formula  symmetry  system  theory  remark  result  observed
GaRuF₆  R3̄  -  HLE17  -  largest spin moment on one atom 0.917 μB  -
FeSb2F8  C2/m  -  r2SCAN+rVV10  -  largest spin moment on one atom 3.579 μB  -
NiZnMg₂O₄  Cmmm  -  r2SCANh  not the ground state  largest spin moment on one atom 1.704 μB; energy of mixing from Mg3NiO4 and Zn3NiO4 in the Cmmm structure -3.659 meV/atom  -
Cu₂NaH₂Se₂O₁₀  C2/m  -  DFT-PBEsol  -  largest spin moment on one atom 0.272 μB  -
NbFePb₂O₆  Fm3̄m  -  MGGAC  -  largest spin moment on one atom 4.215 μB  PbFe0.5Nb0.5O3 (alloy, rhombohedral perovskite, R3): ordered moment = 0.8 μB (polycrystal, for Fe, 77 K, neutron diffraction)
Mg₄RbSb₃  R3̄m  neutral missing antimony atom (v_Sb) (8-fold site), 32-atom cell  optB88-vdW  -  largest spin moment on one atom 0.020 μB  -
VCs₂F₄  I4/mmm  -  DFT-PBEsol  not the ground state  largest spin moment on one atom 2.338 μB  -
(010) NbVO₄ surface  C2/c  10.0 Å film  DFT (r2SCAN)  doubtful: the cell isn't fully relaxed  largest spin moment on one atom 1.584 μB  -
antifluorite CoLi₆O₄  -  zinc atom occupying a lithium lattice site (Zn_Li) (site 2 of 2), 1 in 24  DFT-PBEsol  doubtful: this method may have relaxed the cell to another structure than the given one  largest spin moment on one atom 2.239 μB  -
Y2Sc3AlN6  C2  neutral Y vacancy (site 1 of 2), 48-atom cell  optB86b-vdW  -  largest spin moment on one atom 0.220 μB  -
MnInAl₂Zn₂S₈  C2/m  -  hybrid DFT (HSE06)  -  largest spin moment on one atom 4.009 μB  -
NiBaF₄  Cmc2₁  -  DFT-PBEsol  -  largest spin moment on one atom 1.638 μB  ordered moment = 1.96 μB (orthorhombic, for Ni, 4.2 K)
chalcocyanite (CuSO₄)  -  -  EV93  not the ground state  largest spin moment on one atom 0.688 μB  ordered moment = 1 μB (for Cu, roughly, by neutron diffraction)
MnSr₂S₂F₂  P4̄m2  -  EV93  -  largest spin moment on one atom 4.152 μB  -
tetragonal NbGdO₄  -  -  DFT (r2SCAN)  -  largest spin moment on one atom 6.939 μB  -
V₃Ba₂O₉  P2₁  -  r2SCAN+rVV10  -  largest spin moment on one atom 0.767 μB  -